{"compound": "tetragonal silicon carbide", "space_group": "#136", "system": "biaxially strained by -0.8% in the (001) plane", "method": "MACE-MPA-0 (machine-learned potential)", "energy difference ΔE with respect to the unstrained lattice [meV per atom]": 1.993, "direction-averaged in-plane stress σ_ip (positive for tension) [GPa]": -3.647}
{"compound": "monoclinic HfSn₂S₅Se", "space_group": "#8", "method": "rVV10", "volume per atom [A^3/atom]": 24.2}
{"compound": "triclinic Mo₃Se₃S₂Te", "space_group": "#1", "method": "LDA", "theoretical min. direct gap [eV]": 0.462}
{"compound": "Ge2S3Se", "space_group": "Pm", "system": "-1% biaxial strain in the (100) plane", "method": "HSE06", "theoretical min. direct gap [eV]": 0.944}
{"compound": "B2PSb", "space_group": "R3m", "system": "-1% uniaxial strain along [11-20]", "method": "r2SCAN", "energy difference ΔE with respect to the unstrained lattice [meV per atom]": 1.276, "uniaxial stress (tension positive) [GPa]": -2.784}
{"compound": "monoclinic ScGe₂SbSeS₄", "space_group": "#8", "method": "HSE06", "average distance from Se to its 4 nearest neighbors [Å]": 2.764, "average distance from S to its 4 nearest neighbors [Å]": 2.669}
{"compound": "tetragonal Sc₃Pd₂Zn", "space_group": "#123", "method": "PBEsol", "average DOS within approximately ±0.2 eV of the Fermi level [states/eV per atom]": 0.645}
{"compound": "MgCdHgMnO4", "space_group": "Cm", "method": "PBEsol", "remark": "not the ground state", "theoretical bandgap [eV]": 0.00}
{"compound": "orthorhombic PbCdSn₂Te₄", "space_group": "#47", "method": "PBEsol", "bulk modulus B_0 [GPa]": 48}
{"compound": "tetragonal CaZnSi", "space_group": "#109", "method": "HISS", "volume per atom [A^3/atom]": 21.5}
{"compound": "trigonal NiPTe", "space_group": "#156", "method": "r2SCAN+rVV10", "enthalpy of formation [eV per atom]": -0.11}
{"compound": "cubic KAg₃HfSe₄", "space_group": "#215", "method": "PBEsol+SOC", "enthalpy of formation [eV per atom]": -0.68}
{"compound": "tetragonal Rh₂CuAl", "space_group": "#123", "method": "r2SCAN", "resistivity–mean free path product in the basal plane [10⁻¹⁶ Ω m²]": 8.897, "product of resistivity and electron mean free path along the c direction [10⁻¹⁶ Ω m²]": 7.106}
{"compound": "tetragonal tin diselenide", "space_group": "#139", "method": "r2SCAN+rVV10", "remark": "without LO-TO splitting", "top zone-centre optical mode [1/cm]": 146}
{"compound": "tetragonal TaPt₄", "space_group": "#87", "method": "r2SCAN", "volume per atom [A^3/atom]": 15.6}
{"compound": "orthorhombic NaLiCu₂Br₄", "space_group": "#23", "method": "PBEsol", "remark": "doubtful: it relaxed to a cell whose proportions differ from the given one's by over 8%; without LO-TO splitting", "top zone-centre optical mode [1/cm]": 308}
{"compound": "rock-salt CaO", "space_group": "Fm-3m", "system": "+1.6% biaxial strain in the (111) plane", "expt.": "unstrained CaO (Fm-3m): highest zone-centre phonon = 295 cm⁻¹ (infrared dielectric response)", "method": "N12", "remark": "without LO-TO splitting", "top zone-centre optical mode [1/cm]": 249}
{"compound": "rhombohedral ordered In₀.₆Al₀.₄P", "space_group": "#160", "method": "PBEsol", "remark": "doubtful: two programs disagree under PBEsol", "lattice contribution to the c-axis thermal conductivity at 300 K [W/m·K]": 15.04}
{"compound": "orthorhombic Ba₂TiOS₃", "space_group": "#71", "system": "cell parameters taken from Ba₂HfOS₃", "method": "PBEsol+U", "remark": "doubtful", "average ε_∞": 7.353, "zero-frequency electronic refractive index (directional average)": 2.712}
{"compound": "InGaAl4P2As4", "space_group": "Cm", "system": "on the lattice of InGaAl4P2Sb4", "method": "HSE06", "theoretical min. direct gap [eV]": 1.234}
{"compound": "orthorhombic NiPt₂Cu", "space_group": "#47", "method": "HSE06", "minimum optical phonon frequency ω_min at the Γ point (imaginary modes negative) [1/cm]": -84.92}
{"compound": "ZnBeSe2", "space_group": "I-42d", "method": "r2SCAN+D3(BJ)", "total (electronic + ionic) dielectric constant": 8.5}
{"compound": "Cu2HgSiSe4", "space_group": "I-42m", "method": "PBEsol+D3", "enthalpy of formation [eV per atom]": -0.21}
{"compound": "rhombohedral Mg₂Sc₂Ag₃", "space_group": "#166", "method": "HSE06", "average DOS within approximately ±0.2 eV of the Fermi level [states/eV per atom]": 0.431}